DFT results

Task: estimate the r²SCAN+rVV10 result for trigonal Sn3Hf2S4Se6 (No. 156).
Answer: volume per atom 25 Å³ per atom

Q: What does DFT (LDA) give for Co2FeSi (Fm-3m) (-2.4% uniaxial strain along [001])?
A: The volume per atom is 10 Å³ per atom.

Q: What does r²SCAN+D3(BJ)-ATM give for tetragonal GaAg2LaS4 (No. 82)?
A: The volume per atom is 25 Å³ per atom.

Task: estimate the SG4 result for monoclinic NaKGe2H6 (No. 6).
Answer: volume per atom 15 Å³ per atom

Q: What does DFT-PBEsol give for MoVN (P3m1)?
A: The volume per atom is 11 Å³ per atom.

Q: What does PET-OMat-S (machine-learned potential) give for orthorhombic ZnNiY2Si2 (No. 25) (at 2.5 GPa)?
A: The volume per atom is 18 Å³ per atom.

Q: What does r²SCAN+rVV10 give for hexagonal tin(II) selenide (No. 186)?
A: The volume per atom is 29 Å³ per atom.
In experiments on SnSe (Fm-3m), the volume is 27.27 Å³/atom (diffraction).

Task: estimate the r²SCAN+SOC result for tetragonal IrCoLuGe2 (No. 119) (-0.75% biaxial strain in the (001) plane).
Answer: volume per atom 16 Å³ per atom

Task: estimate the PET-OMAD-S (machine-learned potential) result for monoclinic BiTeS (No. 12) (+1.2% uniaxial strain along [010]).
Answer: volume per atom 30 Å³ per atom

Task: estimate the MACE-MPA-0 (machine-learned potential) result for LaPbO (P4/nmm).
Answer: volume per atom 24 Å³ per atom

Q: What does BEEF-vdW give for Mg2CuGaSe4 (I-42m)?
A: The volume per atom is 25 Å³ per atom.

Q: What does SevenNet-l3i5 (machine-learned potential) give for CaHfO3 (R-3)?
A: The volume per atom is 14 Å³ per atom.

Q: What does BEEF-vdW give for CuAl2-type NiTa2 (+3% biaxial strain in the (001) plane)?
A: The volume per atom is 16 Å³ per atom.
When unstrained NiTa2 (I4/mcm) is measured, the volume is 15.55 Å³/atom (diffraction).

Task: estimate the DFT-PBEsol result for tetragonal AlLaCa2O (No. 123).
Answer: volume per atom 23 Å³ per atom

Task: estimate the BEEF-vdW result for orthorhombic copper germanium selenide (No. 44) (+1% biaxial strain in the (001) plane).
Answer: volume per atom 23 Å³ per atom
When unstrained Cu2GeSe3 (Cc) is measured, the volume is 21.48 Å³/atom (293 K, diffraction).

Task: estimate the DFT-PBEsol result for monoclinic MnScLiNaSe4 (No. 10).
Answer: volume per atom 21 Å³ per atom

Task: estimate the SevenNet-0 (machine-learned potential) result for monoclinic TaTi2ZrN4 (No. 10).
Answer: volume per atom 11 Å³ per atom

Task: estimate the SevenNet-l3i5 (machine-learned potential) result for cubic Rb3SO4F (No. 215).
Answer: volume per atom 21 Å³ per atom

Task: estimate the DFT-r2SCAN result for ScInGa2N4 (R-3m).
Answer: volume per atom 11 Å³ per atom

Q: What does DFT (LDA) give for monoclinic GaB2AlN3As (No. 6)?
A: The volume per atom is 10 Å³ per atom.

Q: What does DFT-PBEsol give for orthorhombic AuP (No. 74)?
A: The volume per atom is 20 Å³ per atom.

Task: estimate the DFT-HSE06 result for HfPdGa (P-6m2).
Answer: volume per atom 17 Å³ per atom
Experiment gives HfPdGa (P-62c) a volume of 16.99 Å³/atom (293 K, diffraction).

Q: What does PET-OMAD-S (machine-learned potential) give for Zr3ScSb2 (P-4m2)?
A: The volume per atom is 22 Å³ per atom.

Task: estimate the SCAN result for WC-type molybdenum monophosphide.
Answer: volume per atom 14 Å³ per atom
In the lab, MoP (P-6m2) shows a volume of 14.35 Å³/atom (diffraction).

Q: What does DFT-HSE06 give for orthorhombic InCr2B2 (No. 65) (+1.5% uniaxial strain along [010])?
A: The volume per atom is 11 Å³ per atom.

Task: estimate the DFT-PBEsol result for orthorhombic BiAgSF2 (No. 63).
Answer: volume per atom 19 Å³ per atom

Q: What does DFT (LDA) give for rhombohedral Cd4MgSe5 (No. 160)?
A: The volume per atom is 27 Å³ per atom.

Task: estimate the DFT-PBEsol result for cubic titanium trialuminide.
Answer: volume per atom 15 Å³ per atom

Task: estimate the MS-B86bl result for hexagonal Cu2Ba (No. 191).
Answer: volume per atom 25 Å³ per atom

Q: What does DFT-PBEsol give for Sr2ScAgO4 (P4/mmm)?
A: The volume per atom is 17 Å³ per atom.

Task: estimate the PET-MAD-S 1.6 (machine-learned potential) result for wurtzite aluminium arsenide.
Answer: volume per atom 23 Å³ per atom
As measured, AlAs (F-43m) has a volume of 22.67 Å³/atom (diffraction).

Q: What does OFR2 give for tetragonal SnAg2Cu2Sb (No. 99)?
A: The volume per atom is 18 Å³ per atom.